First-principles data

La6Sb3PSe2 (C2/m), on the lattice of La6As3PSe2 by GGA-PBEsol → elastic Debye temperature θD 269.1 K
Mg2AgAlTe4 (I-42m) by r²SCAN → V/N 32 A^3/atom
La2Pt3Ag3 (Amm2), +2.4% biaxial strain in the (001) plane by r²SCAN → calculated band gap Eg 0.0 eV
Fe6CoGe (P4/mmm) by GGA-PBEsol → net magnetization 1.9 Bohr magnetons per atom
Sn2Pt3S5Se5 (P3m1), at 2 GPa by r²SCAN+D3(BJ) → relative volume change -5.564 %
NaAlS2 (P-3m1) by r²SCAN (remark: without LO-TO splitting) → highest Γ-point phonon frequency 452 cm^-1
CdP2 (Pna21), +2% biaxial strain in the (100) plane, other dimensions held by GGA-PBEsol → calculated minimum vertical band gap 1.511 eV [experiment: unstrained CdP2 (P43212): band gap 2.06 eV (single crystal, 300 K)]
Ba3MoO6 (C2/m) by GGA-PBEsol → me* 0.80 m_e